Computed values

Crystal	Symmetry	Case	experiment	Functional	Remark	Result
pyrite-type IrTe2(001)	-	6.5 Å film	-	GGA-PBE	-	density of states within about 0.2 eV of the Fermi energy 0.969 states/eV per atom
MgCO3(110)	Pnma, #62	4.7 Å film	-	GGA-PBE	-	electron affinity (EA) 2.67 eV
SiC	P63/mmc	-	SiC (phase not stated): formation enthalpy = -15 kcal/mol (298 K)	GGA-PBEsol	doubtful: it includes the strain energy of another functional's geometry	formation energy per atom 0.44 eV/atom
La5YO9	Cm	-	-	GGA-PBEsol	-	unit-cell parameter a 13.69 Å; lattice parameter b 3.881 Å; length of lattice vector c 8.993 Å
CuBiOTe(100)	P4/nmm, #129	8.1 Å film	-	GGA-PBE	-	electron affinity (EA) 3.70 eV
L10 NiFe(101)	-	8.2 Å film	-	GGA-PBE	-	average nearest-neighbor distance 2.476 Å; height difference between the highest and lowest nuclei in the film 6.146 Å; minimum nearest-neighbour distance 2.471 Å
B1 AlN(110)	-	5.7 Å film	AlN (P63mc): electron affinity = 1.9 eV	SCAN	-	electron affinity (EA) 3.68 eV
HfTiVN3	Imm2	-	-	GGA-PBE	-	computed bandgap energy 0.00 eV
Ge2SiC3(010)	Cm, #8	6.4 Å film	-	HSE06 hybrid DFT	-	electron affinity (EA) 4.34 eV
Co4GeSi3	R3, #146	As substitutional on Ge, 1 in 4	-	GGA-PBEsol	-	substitution energy E_sub 0.43 eV
rhombohedral Sb2Se3	R-3m, #166	-	Sb2Se3 (Pnma): formation enthalpy = -128 kJ/mol (at 298.15 K, by direct synthesis calorimetry)	PBE+D3	doubtful: it includes the strain energy of another functional's geometry	formation energy per atom -0.28 eV/atom
Y9ScIn2N12	C2/m	-	-	DFT-LDA	doubtful: it includes the strain energy of another functional's geometry	ΔH_mix relative to Y3ScN4 (R-3m) and Y3InN4 (R-3m) 8.827 meV atom⁻¹
BN	P-6m2	sheet, 3 layers	-	DFT-LDA	-	ionization potential (IP) 6.12 eV
PbSrHf2O6	P4/mmm, #123	-	-	SCAN	doubtful	directional harmonic mean hole mass ⟨1/m_h*⟩⁻¹ 1.505 m0
HfGe3Si4O16	P1, #1	-	-	GGA-PBEsol	doubtful: the cell and its end members may not have kept one structure	ΔH_mix relative to HfSiO4 (P21) and GeSiO4 (P21) 7.533 meV atom⁻¹
Ge7Si3	R3m, #160	neutral Ge vacancy (site 5 of 7), 30-atom cell	-	GGA-PBE	-	computed electronic gap between occupied and empty levels 0.000 eV
wurtzite MgTe(10-10)	P6_3mc, #186	8.0 Å film	-	HSE06@PBE	-	ionization potential (IP) 6.33 eV
Ti2SiGe	P2/m, #10	neutral Si antisite on the Ti site, under +1.5% of biaxial strain in the (001) plane (on the ordered crystal's own axes), 24-atom cell, from the pure elements	-	GGA-PBEsol	-	defect formation enthalpy ΔH_f 1.47 eV
CsKO(110)	F-43m, #216	11.7 Å film	-	r2SCAN meta-GGA	-	ionization potential (IP) 2.18 eV
MoVS2Se2	P3m1, #156	neutral Mo vacancy, 24-atom cell	-	DFT-LDA	-	density of states within about 0.4 eV of the Fermi energy 0.711 states/eV per atom; total spin magnetic moment of the cell 0.000 Bohr magnetons; highest spin moment of any atom 0.000 Bohr magnetons
orthorhombic Cu2GeSe3(100)	-	4.0 Å film	-	GGA-PBEsol	-	specific surface energy 0.35 J/m2
Ba-122 (BaFe2As2)	-	(101) surface, 7.5 Å film	BaFe2As2 (122-type iron arsenide, I4/mmm): work function = 1.8 eV ((001) face, photoemission spectroscopy)	GGA-PBEsol	doubtful: a missing or small moment may come from starting with too little spin, or none	work function 3.17 eV
TaSnS2Se2	Pm, #6	P substitutional on Se (next to 2 Sn and 1 Ta), 1 in 8	-	rev-vdW-DF2	-	substitution energy E_sub 1.27 eV
Ge7Sn	P3m1, #156	Bi substitutional on Sn, 1 in 4	-	GGA-PBE	doubtful: it includes the strain energy of another functional's geometry	substitution energy E_sub 0.65 eV